DFT results

Crystal; Symmetry; System; Method; Result; experiment
Sc₂Ge₂Se₅; P3̄m1; -; rVV10; "theoretical density 4.768 g/cm^3; mean nearest-neighbour distance 2.756 Å; lattice parameter along the a axis 3.971 Å; c 16.07 Å; mean first-shell distance ⟨R⟩ for the Se site 2.812 Å"; -
Mn2SSe; P-6m2; +1% uniaxial strain along [1-100]; PBEsol; net magnetization 0.00 μ_B/atom; -
Cu₂InGaS₄; I4̄; -; PBEsol; atomic volume 19.5 Å³ per atom; -
CeZn5; P6/mmm; +1.2% biaxial strain in the (11-20) plane; PET-OMat-S (machine-learned potential); atomic volume 18.1 Å³ per atom; unstrained CeZn5 (P6/mmm): volume = 18.21 Å³/atom (diffraction)